{"formula": "MoReS4", "sg": "Pm", "case": "freestanding sheet, 2-layer", "xc": "PBE+D3(BJ)", "cleavage energy [J/m2]": 0.59}
{"formula": "Hf3S2Se2Te2", "case": "freestanding sheet", "xc": "DFT-r2SCAN", "lattice constant a [Å]": 3.789, "unit-cell parameter b [Å]": 19.66, "thickness between the outermost atoms [Å]": 3.764}
{"formula": "cubic ZrN", "case": "point defect As_N, substitution level 1/16", "xc": "PET-OMat-S (machine-learned potential)", "substitutional energy [eV]": 4.51}
{"formula": "CaCrF4", "sg": "I4/mcm", "case": "O substituting for F, 1 in 16", "xc": "DFT-r2SCAN", "total spin magnetic moment of the cell [Bohr magnetons]": 15, "largest on-site spin moment [Bohr magnetons]": 3.741}
{"formula": "ordered CdS0.5Te0.5", "sg": "P3m1", "xc": "DFT-PBE", "average volume per atom [A^3/atom]": 31.2}
{"formula": "Ca2N", "sg": "R-3m", "case": "(11-20) surface, 3.6 Å film", "xc": "DFT-PBEsol", "mean nearest-neighbour distance [Å]": 2.182, "geometric slab thickness excluding atomic radii [Å]": 1.903, "minimum interatomic distance [Å]": 2.182}
{"formula": "BiSeCl", "sg": "Pnma", "xc": "DFT-PBEsol", "formation energy [eV per atom]": -0.67}
{"formula": "BaSrRuSnO6", "sg": "I-4", "xc": "RPBE", "D(E) averaged from about 0.4 eV below to about 0.4 eV above EF [states/eV per atom]": 0.330, "spin polarisation of the electronic states near the Fermi level [%]": -83.53, "largest on-site spin moment [Bohr magnetons]": 1.083}
{"formula": "Sc3AlGa4O12", "sg": "R3", "xc": "DFT-PBEsol", "mixing enthalpy with respect to R-3 AlGaO3 and R-3 ScGaO3 [meV atom⁻¹]": 17.84}
{"formula": "CdHgAsI", "sg": "R3m", "case": "(11-20)-oriented surface, slab thickness = 8.9 Å", "xc": "DFT (LDA)", "ionisation energy [eV]": 5.20}
{"formula": "Cd2TiSnO6", "sg": "R3", "xc": "BLYP", "bulk modulus B [GPa]": 130}
{"formula": "ordered InAs0.5Sb0.5", "sg": "R-3m", "case": "(11-20)-oriented surface, slab thickness = 8.3 Å", "xc": "DFT-PBE", "mean nearest-neighbour distance [Å]": 2.813, "geometric slab thickness excluding atomic radii [Å]": 6.456, "minimum interatomic distance [Å]": 2.727}
{"formula": "MgZn2O3", "sg": "Cmc2_1", "xc": "DFT-PBE", "harmonic average of the effective mass of holes over crystal directions [m_0]": 0.772}
{"formula": "IrNiSi2", "sg": "Pmm2", "xc": "DFT-PBEsol", "remark": "without LO-TO splitting", "ω_max(Γ) [cm⁻¹]": 400}
{"formula": "Al2AsBi", "sg": "R3m", "case": "(11-20)-oriented surface, slab thickness = 8.4 Å", "xc": "PBE+D3", "remark": "doubtful: it includes the strain energy of another functional's geometry", "specific surface energy [J/m2]": 0.59}
{"formula": "zinc-blende Si0.5Ge0.5", "sg": "F-43m", "case": "(110)-oriented surface, 7.9-Å-thick slab passivated with hydrogen", "xc": "DFT-PBEsol", "centre-to-centre vertical distance between the film's highest and lowest atoms other than hydrogen [Å]": 5.842, "minimum pair distance r_min (H atoms omitted) [Å]": 2.390}
{"formula": "PtPdS4", "sg": "P2/m", "case": "sheet, 2 layers", "xc": "DFT (LDA)", "remark": "doubtful: the gap is so narrow that the bands may be crossed or inverted", "computed band gap [eV]": 0.11}
{"formula": "beta-MgCl2", "sg": "P-3m1", "case": "sheet, 1 layer", "xc": "MACE-MPA-0 (machine-learned potential)", "remark": "doubtful: it includes the strain energy of another functional's geometry", "formation energy [eV per atom]": -1.98}
{"formula": "Sc2Pt3Si2", "sg": "Pbam", "case": "(010)-oriented surface, slab thickness = 4.3 Å", "xc": "DFT-PBEsol", "workfunction [eV]": 3.86}
{"formula": "ordered Ga0.5Al0.5Te", "case": "freestanding sheet, at an in-plane biaxial strain of -0.8%", "xc": "optB88-vdW", "remark": "doubtful", "ionisation energy [eV]": 5.49}
{"formula": "HfAl3", "sg": "C2/m", "case": "Ti substituting for Hf, 1 in 8", "xc": "PET-OMAD-S (machine-learned potential)", "substitutional energy [eV]": 0.04}
{"formula": "rhombohedral graphite (C)", "sg": "R-3m", "case": "freestanding sheet, 3-layer", "xc": "rVV10", "cleavage energy [J/m2]": 0.47}
{"formula": "Sr4Hf2ZrSnO12", "sg": "P2/m", "xc": "DFT-PBEsol", "mixing enthalpy with respect to Pmna Sr2HfZrO6 and Pmna Sr2HfSnO6 [meV atom⁻¹]": -6.207}
{"formula": "Pd3P2S8", "sg": "P-3m1", "case": "freestanding sheet, 1 layer thick", "xc": "PBE0@PBE", "computed band gap [eV]": 3.71, "experiment": "Pd3P2S8 (P-3m1): optical gap 2.57 eV (nanostructure, 2 layers, UV-Vis absorption onset)"}